Computed values

barium magnesium germanide (BaMg4Ge2) [No. 136]
functional: r²SCAN
net magnetic moment: 0.00 μB/atom

calcium iron vanadium oxide (CaFeVO5) [No. 15]
functional: r²SCAN+U
volume: 12.3 Å³/atom

NbS2Br2 [P-1], gap: HSE06
functional: the Bethe-Salpeter equation (on r²SCAN's bands)
binding energy of the lowest singlet exciton by the Bethe-Salpeter equation: 0.670 eV
height of the lowest singlet exciton above the lowest triplet: 212.5 meV

mercury fluoride (HgF2) [No. 164]
functional: r²SCAN+D4
volume: 14.5 Å³/atom
expt.: HgF2 (Fm-3m): volume 14.17 Å³/atom (diffraction)

sodium cadmium antimonide (NaCdSb) [No. 62]
functional: r²SCAN+rVV10
bulk modulus: 38 GPa

potassium nickel antimonide (K2NiSb2) [No. 65]
functional: r²SCAN
formation energy: -0.33 eV/atom

thallium chloride (Tl2Cl3) [No. 148]
functional: r²SCAN+rVV10
net magnetic moment: 0.00 μB/atom

CsCl-type KBr
functional: HSE
theoretical band gap: 5.32 eV
expt.: KBr (phase not stated): band gap 7.5 eV (50 K)

barium zinc bromide (BaZnBr4) [No. 121]
functional: r²SCAN+rVV10
formation energy: -1.76 eV/atom

tantalum nickel phosphide (TaNi4P2) [No. 136]
functional: r²SCAN
formation energy: -0.60 eV/atom

ordered CsHgI2.5Br0.5 [No. 5]
functional: r²SCAN
density: 4.87 g/cm³
energy above competing phases: 4 meV/atom
cohesive energy: 1.99 eV/atom

thallium magnesium chloride (TlMgCl3) [No. 62]
functional: r²SCAN+rVV10
formation energy: -1.85 eV/atom

NaPd2H2 [P6/mmm]
functional: r²SCAN
volume: 12.6 Å³/atom

NaPbIO6 [P42nm]
functional: r²SCAN+rVV10
volume: 12.6 Å³/atom

ordered Ba0.5Ca0.5B2O4 [No. 3]
functional: HSE
theoretical band gap: 6.43 eV

CsYSn2S6 [Cmcm]
functional: GGA-PBE
formation energy: -1.01 eV/atom

Ca1 O6 Pt1 Te1 [No. 149]
functional: r²SCAN+rVV10
theoretical band gap: 2.74 eV

NaBaAs [Pnma]
functional: DD-r²SCANH with spin-orbit coupling
theoretical band gap: 1.94 eV

Ag1 Bi1 C2 Lu6 [No. 225]
functional: r²SCAN
density: 10.81 g/cm³
cohesive energy: 5.22 eV/atom
states at Fermi level: 0.21 per eV per atom

ordered RbMg0.5Hg0.5F3 [No. 225]
functional: PBE0
theoretical band gap: 5.87 eV

Li6SbAs [I41/amd]
functional: an optimally tuned hybrid (PBE-based)
tuned share of exact exchange at short range: 32.2 %
spread of the Wannier function that it's tuned on: 3.91 Å²

KCuO2 [Cmcm]
functional: r²SCAN+rVV10
density: 3.34 g/cm³
energy above competing phases: -66 meV/atom
cohesive energy: 3.87 eV/atom

Br3 I3 Mo1 Rb3 [No. 173]
functional: r²SCAN+rVV10
density: 3.27 g/cm³
energy above competing phases: 95 meV/atom
cohesive energy: 3.00 eV/atom
states at Fermi level: 0.00 per eV per atom

P4 S5 [No. 11]
functional: HSE
theoretical least direct gap: 3.17 eV